- monoclinic ordered AlTe0.5Se0.25S0.25 [No. 8]: PET-OMAD-S+D3(BJ) (machine-learned potential) lowest optical phonon at the zone centre (negative if imaginary) 38.74 cm⁻¹
- trigonal HfTa2C3 [No. 164]: GGA-PBEsol volume 11.3 Å³/atom
- GaBSb2 [R3m]: GGA-PBEsol volume 22.9 Å³/atom
- cubic hafnium diselenide [No. 205]: HSE03 calculated smallest direct gap 0.616 eV [experiment: HfSe2 (1T, P-3m1): smallest direct gap = 2.02 eV (reflectivity)]